First-principles data

Crystal & Symmetry & System & Functional & Remark & Result & experiment \\
\hline
Sc$_{4}$SeS$_{4}$ & P$\bar{1}$, No. 2 & (103) slab & r²SCAN & on (103), next to Sc and Se & r2SCAN activation energy for dissociation of adsorbed H$_{2}$ 1.57 eV; r2SCAN activation energy for H$_{2}$ dissociation from the gas phase 1.39 eV; r2SCAN energy of H$_{2}$ fragments coadsorbed on neighboring sites 1.33 eV; energy of the H$_{2}$ dissociation transition state with the r2SCAN functional 1.39 eV & - \\
barium hafnium sulfide BaHfS$_{3}$ & Pnma, No. 62 & (100) slab, slab: large & the study of adsorption in HSE06 (starting from r²SCAN+rVV10's structures) & - & ΔE$_{ads}$(CO) at the HSE06 level -0.55 eV & - \\
Y2Sc4WN8 & Cm & - & r²SCAN & - & density 5.63 g/cm³; cohesion energy 6.42 eV atom⁻¹ & - \\
GdAgHg$_{6}$Cd$_{4}$Te$_{4}$Se$_{8}$ & P1, No. 1 & - & HSE06 & - & calculated bandgap 0.80 eV & - \\
Tm4MgC2S2Br2 & P-3m1 & - & r²SCAN+rVV10 & - & density 7.23 g/cm³; decomposition energy (negative if stable) 34 meV atom⁻¹ & - \\
Hf-Cu-Bi compound Hf$_{4}$Cu$_{3}$Bi & Cmcm, No. 63 & spin polarisation off & r²SCAN & - & density 11.68 g/cm³; cohesion energy 5.09 eV atom⁻¹; electronic DOS g(E$_{F}$) 0.493 per eV per atom & - \\
Y$_{2}$Te$_{3}$O$_{12}$ & Pbcn, No. 60 & - & HSE06 & - & average volume per atom 20.9 Å^3/atom & - \\
K$_{3}$AgMg$_{4}$(AsO$_{4}$)$_{2}$(PO$_{4}$)$_{2}$·4H$_{2}$O & P1, No. 1 & - & r²SCAN & - & self-trapping energy of the hole polaron 1.37 eV; position of the hole polaron level relative to the valence band edge 2.85 eV & - \\
tantalum nitride TaN & P$\bar{6}$, No. 174 & - & r²SCAN & - & magnetic moment 0.00 μB per atom & - \\
Li$_{2}$Ga$_{2}$TiGeO$_{8}$ & P222$_{1}$, No. 17 & - & r²SCAN & - & formation enthalpy -2.38 eV atom⁻¹ & - \\
magnesium manganese iron oxide Mg$_{11}$Mn$_{6}$Fe$_{6}$O$_{32}$ & R32, No. 155 & - & r²SCAN+U & - & maximum local magnetic moment 4.00 μ_B; magnetization 0.24 T; energy advantage of parallel spin alignment over the best alternative arrangement -3 meV per magnetic atom & - \\
Sr$_{24}$MoSi$_{7}$O$_{7}$N & P1, No. 1 & - & r²SCAN+rVV10 & - & density 4.05 g/cm³; decomposition energy (negative if stable) 99 meV atom⁻¹; cohesion energy 4.07 eV atom⁻¹ & - \\
Ba-Pd-Pt compound BaPdPt$_{2}$ & P6$_{3}$/mmc, No. 194 & (0001) slab & r²SCAN & - & surface formation energy 0.84 J/m2 & - \\
Ba$_{7}$CuFe$_{8}$As$_{16}$O$_{44}$ & Pm, No. 6 & - & r²SCAN+U & - & formation enthalpy -1.89 eV atom⁻¹ & - \\
Ti$_{12}$AgC$_{8}$O$_{8}$ & R$\bar{3}$m, No. 166 & - & r²SCAN & - & formation enthalpy -1.79 eV atom⁻¹ & - \\
MAX-phase Ti$_{2}$AlN & - & - & r²SCAN & - & bulk modulus B 168 GPa & bulk modulus 169 GPa (powder, synchrotron X-ray diffraction in a diamond anvil cell to about 50 GPa) \\
Cs$_{2}$Hg$_{2}$I$_{4}$Br$_{2}$·H$_{2}$O & Pc, No. 7 & (102) slab & r²SCAN+rVV10 & - & surface formation energy 0.19 J/m2 & - \\
Li$_{2}$Mg$_{2}$Hg$_{3}$Al$_{2}$S$_{9}$ & P1, No. 1 & - & r²SCAN+rVV10 & - & formation enthalpy -1.06 eV atom⁻¹ & - \\
Zr6NiSb2 & P-62m & (11-20) surface, no spin & r²SCAN & - & surface formation energy 1.63 J/m2 & - \\
FePdP & P-62m & (10-10) surface & r²SCAN & - & surface formation energy 1.30 J/m2 & - \\
zirconium aluminum carbide ZrAl$_{4}$C$_{4}$ & P$\bar{3}$m1, No. 164 & (0001) slab & RPBE & - & RPBE adsorption energy of NH 1.44 eV & - \\
niobium tin carbide Nb$_{6}$Sn$_{3}$C$_{4}$ & P$\bar{3}$1m, No. 162 & - & r²SCAN+rVV10 & - & average volume per atom 15.1 Å^3/atom & - \\
samarium osmium germanide Sm$_{3}$Os$_{4}$Ge$_{13}$ & Pm$\bar{3}$n, No. 223 & (210) slab & r²SCAN & - & surface formation energy 1.18 J/m2 & - \\
Hf-W compound HfW$_{7}$ & C2/m, No. 12 & dilute Cu impurity & r²SCAN & - & ΔH$_{sol}$(Cu) 1.22 eV; solution energy of Cu at the solubility limit 1.29 eV; volume change per Cu solute atom -6.1 Å^3; solution enthalpy difference (at saturation minus from the element) 0.07 eV & - \\
YBi3Mg10O16 & P1 & - & r²SCAN & - & formation enthalpy -2.56 eV atom⁻¹ & - \\
Fe3Si4O10(OH)2 & P1 & - & r²SCAN+U+rVV10 & - & density 3.41 g/cm³; decomposition energy (negative if stable) -5 meV atom⁻¹ & Fe3Si4O10(OH)2 (minnesotaite): density 3.01 g/cm³ (specific gravity) \\
RbZr10O4N8 & P2/m & - & r²SCAN & - & surface energy weighted by Wulff facet area fractions 0.54 J/m2; fraction of the Wulff shape covered by the predominant {hkl} family 78 %; flatness of the minimum-surface-energy crystal shape 6.64; equilibrium crystal shape (ECS) elongation 1.03; particle sphericity from the Wulff construction 0.53; energy of formation of a 5 nm nanocrystal -2.194 eV atom⁻¹ & - \\
Zn$_{2}$Be$_{8}$Se$_{7}$S$_{3}$ & P2, No. 3 & - & r²SCAN+rVV10 & - & magnetic moment 0.00 μB per atom & - \\
Sc-Mg-Ni compound ScMg$_{2}$Ni & Pmmm, No. 47 & - & r²SCAN & - & bulk modulus B 57 GPa & - \\
potassium niobium nitride KNbN$_{2}$ & P4$_{1}$2$_{1}$2, No. 92 & interstitial He (He$_{i}$) & LAK & - & total magnetic moment of the cell with one extra He atom relative to the pristine cell 0.00 μ_B & - \\
sodium bismuth sulfide NaBiS$_{2}$ & C2/c, No. 15 & neutral Bi vacancy (V$_{Bi}$) & r²SCAN+rVV10 & unsure & vacancy-induced change in total magnetic moment 0.00 μ_B & - \\
sodium strontium oxide Na$_{2}$Sr$_{7}$O$_{8}$ & P$\bar{3}$m1, No. 164 & - & r²SCAN+rVV10 & - & shear modulus 56 GPa; Young's modulus E 139 GPa & - \\